Ge₂NPO (Cc); AM05; directional harmonic mean hole mass ⟨1/m_h*⟩⁻¹ 1.384 m_e
NaLi₂PS₄ (I4̄), As substitutional on S, site fraction 1/16; LAK; calculated electronic gap between occupied and empty levels 1.217 eV
ZrMo₂N₃ (Cmc2₁); GGA-PBEsol; volume per atom 10.5 Å^3/atom
wolframite-type ScTaO₄; MACE-MPA-0 (machine-learned potential); volume per atom 12.0 Å^3/atom
ordered LaNiGa₁.₅Al₀.₅ (Cmmm); GGA-PBE; formation energy per atom -0.63 eV per atom
AlB2-type ScB₂; PET-OMAD-S (machine-learned potential); volume per atom 9.8 Å^3/atom; vs measured: volume 10.08 Å³/atom (diffraction)
GeSb₂Te₄ (R3̄m), Ga substitutional on Ge, site fraction 1/4; r²SCAN; average DOS within approximately ±0.4 eV of the Fermi level 0.431 states/eV per atom
AgAlS2 (P3m1), (11-20) surface, 15.7 Å film; HSE06@PBE; E_vac − E_VBM 6.50 eV
Si₂CGe(100) surface (Pmn2₁), d_slab = 5.0 Å; GGA-PBEsol; average DOS within approximately ±0.2 eV of the Fermi level 0.448 states/eV per atom
SrSiN2 (P21/c), neutral Sr vacancy, 32-atom cell; GGA-PBEsol; mean radial shift ⟨Δr⟩ of the defect's first neighbours (negative if inward) 0.120 Å; displacement d_max of the most displaced host atom 0.333 Å
YScCl₆ (R3); HSE06; calculated minimum direct energy gap 5.691 eV
TiSnS₄ (P2/m); RPBE; average DOS within approximately ±0.2 eV of the Fermi level 0.154 states/eV per atom
alpha-quartz SiO₂(0001) surface (P3₂21), d_slab = 9.2 Å; GGA-PBE; average distance from each atom to its closest neighbor 1.599 Å; separation of the film's two opposite outermost atomic planes 8.428 Å; shortest interatomic distance d_min 1.527 Å
Zn2Cd3S4Te (I-4m2); AM05 (remark: doubtful: the gap is so narrow that the bands may be inverted); directional harmonic mean hole mass ⟨1/m_h*⟩⁻¹ 0.473 m_e
MnPtS4 (P2/m); HSE06; calculated energy band gap 0.00 eV
diamond cubic Si(110) surface, H-terminated 13.6 Å slab; SCAN; E_vac − E_VBM 4.88 eV
Y2AlSi2 (C2/m), neutral Y vacancy, under +1.5% of biaxial strain in the (001) plane, 35-atom cell; GGA-PBEsol; average DOS within approximately ±0.4 eV of the Fermi level 0.497 states/eV per atom
WTiSi₂ (Imm2), neutral Ti vacancy, calculated in a cell of 32 atoms; GGA-PBE; mean radial shift ⟨Δr⟩ of the defect's first neighbours (negative if inward) -0.067 Å; displacement d_max of the most displaced host atom 0.120 Å
MgSc2GeO6 (P21/c), N substituting for O (site 1 of 3), 1 in 24; r²SCAN; a-axis lattice constant 5.018 Å; lattice parameter b 5.323 Å; unit cell dimension c 9.027 Å; average of the 4 shortest interatomic distances from the doping site 2.119 Å; relative change in mean atomic volume 0.835 %
SiC₄ (R3m), B substitutional on C (site 8 of 8), site fraction 1/32; LDA (remark: doubtful: it includes the strain energy of another functional's geometry); ΔE_sub 2.18 eV
LaYTe6, neutral Te vacancy (next to 2 La and 4 Te) in a sheet, 32-atom cell; AM05 (remark: doubtful); work function 5.01 eV
ordered InP₀.₅Sb₀.₅ (R3m), Cd substitutional on In (next to 1 P and 3 Sb), 12.5% Cd doping; r²SCAN; average DOS within approximately ±0.4 eV of the Fermi level 0.163 states/eV per atom
Al₃P₂As (P3m1), Ge substitutional on Al (next to 4 P), site fraction 1/12; GGA-PBEsol (remark: doubtful); total spin moment per cell 0.443 μB; largest on-site spin moment 0.068 μB
MgSb₂(010) surface (P2₁/m), d_slab = 4.0 Å; GGA-PBEsol; surface energy per unit area 0.48 J/m2
ordered Sn₀.₅Ge₀.₅Se₀.₅S₁.₅ (Pm); PBE+D3(BJ) (remark: doubtful); directional harmonic mean hole mass ⟨1/m_h*⟩⁻¹ 0.719 m_e
TiCrC₂(112̄0) surface (R3̄m), d_slab = 8.8 Å; r2SCAN+rVV10; average DOS within approximately ±0.2 eV of the Fermi level 0.430 states/eV per atom
HfZrO4 (Pmmn), neutral Hf vacancy, 48-atom cell, from the pure elements; GGA-PBEsol; defect formation energy 17.21 eV
hexagonal WC, P substitutional on C, site fraction 1/18; r²SCAN; average DOS within approximately ±0.4 eV of the Fermi level 0.125 states/eV per atom
Co2Pd2N (P4/mmm); PET-OMat-S (machine-learned potential) (remark: doubtful: the cell and its end members may not have kept one structure); ΔE_mix vs. Pm3̄m Co₄N and Pm3̄m Pd₄N -27.81 meV per atom
zinc-blende SiGe (F-43m), Ga substituting for Si, 3.7% Ga; GGA-PBEsol; a-axis lattice constant 5.562 Å; average of the 4 shortest interatomic distances from the doping site 2.425 Å; relative change in mean atomic volume 0.264 %
Sc₄Ir₇Si₆ (Im3̄m), Sb substitutional on Si, site fraction 1/12; GGA-PBE; ΔE_sub 1.01 eV
HfZrGeTiO8 (I-4); GGA-PBEsol; crystallographic density D_x 6.864 g cm⁻³; average distance from each atom to its closest neighbor 1.867 Å; a-axis lattice constant 4.901 Å; unit cell dimension c 10.44 Å; mean Zr–neighbor distance (4 nearest neighbors) 2.111 Å; mean Ge–neighbor distance (4 nearest neighbors) 1.777 Å